First-principles data

formula	symmetry	case	method	result
RbLa5O5Te3	P4/nmm, #129	-	r²SCAN	G-modulus 29 GPa; elastic modulus 72 GPa
TmHfN2	R-3m, #166	-	GGA-PBEsol	density ρ 12.74 g/cm3; energy relative to competing phases -15 meV atom⁻¹; electronic density of states at the Fermi level N(E_F) 0.21 per eV per atom
HfN2 (hafnium dinitride)	I4/mcm, #140	(0 0 1) surface	r²SCAN	surface energy σ 1.17 J m-2
Co24OsPt23	Cm	-	r²SCAN	volume per atom 13.3 A^3/atom
Ti16Os16Ir16Ga15Ge	I-43m	-	r²SCAN	incompressibility 260 GPa
CaB6 (calcium hexaboride)	Pm-3m, #221	-	r²SCAN+rVV10	magnetization M 0.00 Bohr magnetons per atom
Sn2(OH)Cl2F3	P1, #1	-	r²SCAN+rVV10	density ρ 4.12 g/cm3; energy relative to competing phases 18 meV atom⁻¹; E_coh 3.82 eV atom⁻¹
As2Te3 (arsenic telluride)	P21/c, #14	-	the study of doping limits (r²SCAN+rVV10, against HSE06's band edges)	n-type Fermi-level limit below E_C 0.11 eV
TlSnNb2S4	P-3m1, #164	-	r²SCAN+rVV10	magnetization M 0.00 Bohr magnetons per atom
CuZn2AlS4	Pmn21	-	HSE	calculated energy band gap 3.22 eV
KMgAs	P4/nmm, #129	atoms: as cut	G0W0 from r²SCAN	calculated electronic energy gap E_g in the G0W0 approximation 2.45 eV
WAs2 (tungsten diarsenide)	C2/m, #12	-	GGA-PBEsol	incompressibility 164 GPa
SiSF2	Amm2, #38	(0 1 3) surface	r²SCAN+rVV10	surface energy σ 0.15 J m-2
Sn7Nb12O44	P-1, #2	(0 1 0) surface	r²SCAN	IE (semilocal DFT) 8.21 eV; semilocal EA 5.10 eV
AcSc11Te12	C2/m, #12	non-spin-polarized	r²SCAN+rVV10	density ρ 5.92 g/cm3; E_coh 4.66 eV atom⁻¹; electronic density of states at the Fermi level N(E_F) 0.645 per eV per atom
Mg2CdS3	P3m1	-	a hybrid's calculation of manganese's light (HSE06 ΔSCF on r²SCAN+U's structure, scaled to measurement)	E_em(Mn²⁺) 1.89 eV